DFT results

When body-centered cubic molybdenum (+0.8% equibiaxial strain in (111)) is calculated with OFR2, the V/N is 15.6 A^3/atom. Experimentally, unstrained Mo (Im-3m) has a volume of 15.59 Å³/atom (diffraction).
When HfCr2N (P4/nmm) (on the lattice of HfV2N) is calculated with DFT-HSE06, the density of states within about 0.2 eV of the Fermi energy is 0.423 states/eV per atom.